| Compound | Symmetry | System | Method | Average volume per atom [Å^3/atom] | experiment |
|---|---|---|---|---|---|
| rock-salt SnTe | Fm-3m | +1% uniaxial strain along [110] | DFT-LDA | 31 | unstrained SnTe (Fm-3m): volume = 31.45 Å³/atom (diffraction) |
| Al<sub>2</sub>Ga<sub>3</sub>N<sub>3</sub>O<sub>3</sub> | Pmm2 | - | DFT (r2SCAN) | 12 | - |
| strontium zinc silicide Sr<sub>2</sub>ZnSi<sub>3</sub> | Cm | - | DFT (r2SCAN) | 23 | - |
| Hg<sub>2</sub>Zn<sub>3</sub>S<sub>2</sub>Te<sub>3</sub> | Imm2 | under uniaxial strain of +2% in the [100] direction | optB88-vdW | 29 | - |